{"formula": "ordered Ta0.25Nb0.75As0.5P0.5", "sg": "No. 25", "xc": "r2SCAN meta-GGA", "lattice constant a [Å]": 3.390, "lattice constant b [Å]": 3.391, "lattice constant c [Å]": 11.63, "density [g/cm³]": 8.340, "mean distance to the nearest neighbour [Å]": 2.566}
{"formula": "chalcopyrite silver gallium sulfide", "case": "+1% biaxial strain parallel to (001)", "xc": "DFT-LDA", "lattice constant a [Å]": 5.646, "lattice constant c [Å]": 10.34, "density [g/cm³]": 4.869, "mean distance to the nearest neighbour [Å]": 2.336, "shortest distance from Ga to its first shell of neighbours [Å]": 2.290, "longest distance from Ga to its first shell of neighbours [Å]": 2.290, "experiment": "unstrained AgGaS2 (I-42d): density = 4.702 g/cm³ (298 K); unstrained AgGaS2 (chalcopyrite, I-42d): a = 5.763, c = 10.313 Å (single crystal, 298 K, single-crystal x-ray diffraction)"}
{"formula": "NaCsGeF6", "sg": "No. 216", "xc": "DFT (PBEsol)", "lattice constant a [Å]": 8.496, "density [g/cm³]": 3.710, "mean distance to the nearest neighbour [Å]": 2.027}
{"formula": "Ta2CrC3", "sg": "No. 71", "case": "+1% biaxial strain parallel to (001)", "xc": "DFT (PBEsol)", "lattice constant a [Å]": 3.128, "lattice constant b [Å]": 4.415, "lattice constant c [Å]": 9.093, "density [g/cm³]": 11.90, "mean distance to the nearest neighbour [Å]": 2.154, "shortest distance from Ta to its first shell of neighbours [Å]": 2.168}
{"formula": "rutile germanium dioxide", "case": "+0.5% biaxial strain parallel to (001)", "xc": "DFT (PBEsol)", "lattice constant a [Å]": 4.448, "lattice constant c [Å]": 2.878, "density [g/cm³]": 6.102, "mean distance to the nearest neighbour [Å]": 1.884, "shortest distance from Ge to its first shell of neighbours [Å]": 1.884, "longest distance from Ge to its first shell of neighbours [Å]": 1.929, "experiment": "unstrained GeO2 (P42/mnm): a = 4.396 Å (298 K, X-ray powder diffraction); unstrained GeO2 (tetragonal, P42/mnm): density = 6.239 g/cm³ (298 K)"}
{"formula": "FeNiB2", "sg": "No. 26", "case": "-1.6% strain applied along the [010] axis", "xc": "DFT (PBEsol)", "lattice constant a [Å]": 3.054, "lattice constant b [Å]": 3.839, "lattice constant c [Å]": 5.209, "density [g/cm³]": 7.404, "mean distance to the nearest neighbour [Å]": 1.939, "shortest distance from B to its first shell of neighbours [Å]": 1.835}
{"formula": "IrCo2", "sg": "P-3m1", "case": "at 10 GPa", "xc": "DFT (PBEsol)", "remark": "not the ground state", "lattice constant a [Å]": 2.569, "lattice constant c [Å]": 6.051, "density [g/cm³]": 14.89, "mean distance to the nearest neighbour [Å]": 2.443, "shortest distance from Ir to its first shell of neighbours [Å]": 2.566, "longest distance from Ir to its first shell of neighbours [Å]": 2.569}
{"formula": "EuIn2Si2", "sg": "No. 99", "xc": "DFT (PBEsol)", "lattice constant a [Å]": 4.378, "lattice constant c [Å]": 7.120, "density [g/cm³]": 5.328, "mean distance to the nearest neighbour [Å]": 2.790, "shortest distance from Si to its first shell of neighbours [Å]": 2.681, "longest distance from Si to its first shell of neighbours [Å]": 3.167}
{"formula": "NaMgNdHg", "sg": "F-43m", "xc": "DFT (PBEsol)", "remark": "not the ground state", "lattice constant a [Å]": 7.474, "density [g/cm³]": 6.238, "mean distance to the nearest neighbour [Å]": 3.236, "shortest distance from Nd to its first shell of neighbours [Å]": 3.236, "longest distance from Nd to its first shell of neighbours [Å]": 3.236}
{"formula": "BiSb5Te6", "sg": "No. 156", "xc": "PBE+D3(BJ)", "lattice constant a [Å]": 4.317, "lattice constant c [Å]": 23.43, "density [g/cm³]": 6.954, "mean distance to the nearest neighbour [Å]": 3.032, "shortest distance from Te to its first shell of neighbours [Å]": 3.011, "longest distance from Te to its first shell of neighbours [Å]": 3.399}
{"formula": "CoCu", "sg": "Cmmm", "xc": "DFT (PBEsol)", "lattice constant a [Å]": 5.008, "lattice constant b [Å]": 10.02, "lattice constant c [Å]": 3.459, "density [g/cm³]": 9.370, "mean distance to the nearest neighbour [Å]": 2.466}
{"formula": "AgNi2F7", "sg": "No. 15", "xc": "PBE+U", "lattice constant a [Å]": 18.02, "lattice constant b [Å]": 4.979, "lattice constant c [Å]": 5.623, "β of the conventional cell [°]": 93.10}
{"formula": "Cs3CoBr5", "sg": "I4/mcm", "case": "no spin", "xc": "DFT (PBE)", "lattice constant a [Å]": 9.917, "density [g/cm³]": 3.851, "mean distance to the nearest neighbour [Å]": 2.954, "experiment": "Cs3CoBr5 (tetragonal, Cs3CoCl5 type, I4/mcm): a = 9.619, c = 15.163 Å"}
{"formula": "MoRh", "sg": "No. 166", "case": "+1% biaxial strain parallel to (0001)", "xc": "DFT (PBEsol)", "lattice constant a [Å]": 2.748, "lattice constant c [Å]": 13.36, "density [g/cm³]": 11.34, "mean distance to the nearest neighbour [Å]": 2.734, "shortest distance from Rh to its first shell of neighbours [Å]": 2.734, "longest distance from Rh to its first shell of neighbours [Å]": 2.748}
{"formula": "ordered Ge0.4Si0.6", "sg": "No. 160", "case": "-1.2% biaxial strain parallel to (0001)", "xc": "DFT (PBE)", "lattice constant a [Å]": 3.894, "lattice constant c [Å]": 48.49, "density [g/cm³]": 3.591, "mean distance to the nearest neighbour [Å]": 2.387, "shortest distance from Ge to its first shell of neighbours [Å]": 2.396, "longest distance from Ge to its first shell of neighbours [Å]": 2.479}
{"formula": "AuSbO2", "sg": "No. 166", "case": "5 GPa", "xc": "DFT (PBEsol)", "lattice constant a [Å]": 3.511, "lattice constant c [Å]": 18.28, "density [g/cm³]": 8.952, "mean distance to the nearest neighbour [Å]": 2.066, "shortest distance from O to its first shell of neighbours [Å]": 1.993, "longest distance from O to its first shell of neighbours [Å]": 1.993}
{"formula": "ZrTiSiGe", "sg": "Pmmm", "xc": "r2SCAN meta-GGA", "lattice constant a [Å]": 3.792, "lattice constant b [Å]": 3.803, "lattice constant c [Å]": 4.749, "density [g/cm³]": 5.815, "mean distance to the nearest neighbour [Å]": 2.685, "shortest distance from Ti to its first shell of neighbours [Å]": 2.685}
{"formula": "InNbO4 (indium niobate)", "sg": "No. 65", "case": "+1.2% biaxial strain parallel to (010)", "xc": "DFT (PBEsol)", "lattice constant a [Å]": 6.844, "lattice constant b [Å]": 6.932, "lattice constant c [Å]": 3.173, "density [g/cm³]": 5.995, "mean distance to the nearest neighbour [Å]": 2.017, "shortest distance from In to its first shell of neighbours [Å]": 2.152}
{"formula": "TiTaNb2Co4", "sg": "No. 38", "case": "+1.6% strain applied along the [001] axis", "xc": "DFT (PBEsol)", "lattice constant a [Å]": 4.115, "lattice constant b [Å]": 6.505, "lattice constant c [Å]": 8.014, "density [g/cm³]": 10.07, "mean distance to the nearest neighbour [Å]": 2.515, "shortest distance from Ti to its first shell of neighbours [Å]": 2.484}
{"formula": "MgCd2O3", "sg": "No. 164", "xc": "DFT (PBE)", "lattice constant a [Å]": 3.242, "lattice constant c [Å]": 8.112, "density [g/cm³]": 6.681, "mean distance to the nearest neighbour [Å]": 2.276, "shortest distance from Cd to its first shell of neighbours [Å]": 2.360, "longest distance from Cd to its first shell of neighbours [Å]": 2.386}
{"formula": "Nb3WO8", "sg": "No. 12", "case": "-1.5% biaxial strain parallel to (001)", "xc": "r2SCAN meta-GGA", "lattice constant a [Å]": 9.767, "lattice constant b [Å]": 5.577, "lattice constant c [Å]": 5.036, "density [g/cm³]": 7.149, "mean distance to the nearest neighbour [Å]": 1.992, "shortest distance from O to its first shell of neighbours [Å]": 1.948}
{"formula": "GaAl5N3P3", "sg": "No. 8", "xc": "DFT (PBEsol)", "lattice constant a [Å]": 12.55, "lattice constant b [Å]": 3.478, "lattice constant c [Å]": 8.507, "density [g/cm³]": 3.174, "mean distance to the nearest neighbour [Å]": 2.056, "β of the conventional cell [°]": 106.9}
{"formula": "EuAgBi", "sg": "No. 194", "xc": "DFT (PBEsol)", "lattice constant a [Å]": 4.861, "lattice constant c [Å]": 7.768, "density [g/cm³]": 9.793, "mean distance to the nearest neighbour [Å]": 3.009, "shortest distance from Bi to its first shell of neighbours [Å]": 2.807, "longest distance from Bi to its first shell of neighbours [Å]": 2.807, "experiment": "a = 4.877, c = 8.139 Å"}
{"formula": "ordered PbZr0.5Ti0.5O3", "sg": "No. 25", "case": "+2.4% biaxial strain parallel to (010)", "xc": "DFT (PBE)", "lattice constant a [Å]": 4.126, "lattice constant b [Å]": 7.847, "lattice constant c [Å]": 4.571, "density [g/cm³]": 7.288, "mean distance to the nearest neighbour [Å]": 2.038, "shortest distance from Ti to its first shell of neighbours [Å]": 1.738}